Computed values

At the AM05 level, TaSi₂C₃ in P3m1 shows a volume of 11.6 Å³ per atom.

According to PBEsol, A15 Cr₃Ge (ε_biax = -3% in the (111) plane) has a volume of 11.2 Å³ per atom.

At the PET-OMat-S (machine-learned potential) level, TaRb₃SeTe₃ in R3m shows a volume of 43.9 Å³ per atom.

At the r2SCAN level, 8H-SiC in P63mc (+1.5% uniaxial strain along [0001]) shows a volume of 10.5 Å³ per atom. Experimentally, unstrained SiC (8-layer polytype, P63mc) has a volume of 10.34 Å³/atom (diffraction).

At the AM05 level, GaCuPt₂ in P4/mmm shows a volume of 13.7 Å³ per atom.

According to HISS+SOC, W2Mo2Si7Ge in I4mm (at 4.5 GPa) has a volume of 13.1 Å³ per atom.

According to PET-OMAD-S (machine-learned potential), SrBrCl in F4̄3m has a volume of 30.0 Å³ per atom.

At the HSE06 level, cubic barium tin oxide in Pm3̄m shows a volume of 14.0 Å³ per atom. As measured, it has a volume of 13.87 Å³/atom (diffraction).

At the HSE06 level, Co₄Fe in I4/m shows a volume of 11.9 Å³ per atom.

According to PBEsol, MoFr₂OI₅ in I4mm (uniaxial strain ε = -3% along [110]) (remark: not the ground state) has a volume of 40.5 Å³ per atom.

According to PET-OMat-S (machine-learned potential), HgCd₅Se₆ in P31m has a volume of 30.1 Å³ per atom.

At the HSE12s+SOC level, Ti2Ru3PtAl2 in P4/mmm shows a volume of 13.8 Å³ per atom.

At the r2SCAN level, Si3C in P-3m1 (+3% uniaxial strain along [11-20]) shows a volume of 15.0 Å³ per atom.

At the HISS level, PtB (platinum monoboride) in P6₃/mmc shows a volume of 10.8 Å³ per atom. Measurements on PtB (P63/mmc) find a volume of 9.91 Å³/atom (diffraction).

At the PBEsol level, RhAu2Zn4 in I4/mmm shows a volume of 15.8 Å³ per atom.

According to PET-OMat-S (machine-learned potential), Ag2TiSeTe2 in Cmc21 has a volume of 30.0 Å³ per atom.